Calculations on famatinite-type Cu3SbSe4 (+3% biaxial strain in the (001) plane) with GGA-PBEsol yield an atomic volume of 22.6 A^3/atom. When unstrained Cu3SbSe4 (I-42m) is measured, the volume is 22.59 Å³/atom (diffraction). Calculations on Al3P2Sb (space group P3m1) with r²SCAN yield a formation energy from the elements of -0.50 eV per atom. Calculations on SbPO5 (space group Cc) with GGA-PBE yield an avg. NN distance at the Sb site (4 neighbors) of 1.920 Å. With GW (G0W0 from PBE), we obtain for layered hexagonal AlN (space group P63/mmc) (+1.5% biaxial strain in the (10-10) plane) a theoretical minimum direct band gap of 4.535 eV. Experimentally, AlN (F-43m) has a smallest direct gap of 5.93 eV (film, spectroscopic ellipsometry). Calculations on AuPdSn2 (space group P-3m1) (on the lattice of AuCuSn2) with PET-OMAD-S (machine-learned potential) (remark: without LO-TO splitting) yield a highest-frequency Γ mode without LO–TO splitting of 256 1/cm. Calculations on BiSb (space group P2/c) (+1% biaxial strain in the (001) plane) with GGA-PBEsol yield a strain energy per atom of 2.254 meV/atom and a direction-averaged in-plane stress σip (positive for tension) of 1.085 GPa. With PBE+D3(BJ), we obtain for WSSe (space group P-3m1) (+1% biaxial strain in the (0001) plane) a strain component in the direction normal to (0001) of -0.341 %. With GGA-PBE, we obtain for SnSi6C7 (space group R3m) (at 2 GPa) a unit cell dimension a of 3.155 Å, a unit-cell parameter c of 54.44 Å, a D_calc of 3.942 g/cm3, a ⟨dNN⟩ of 1.900 Å, a shortest Sn–X distance (X in the first shell) of 2.051 Å and a longest Sn bond length in the first coordination shell of 2.203 Å.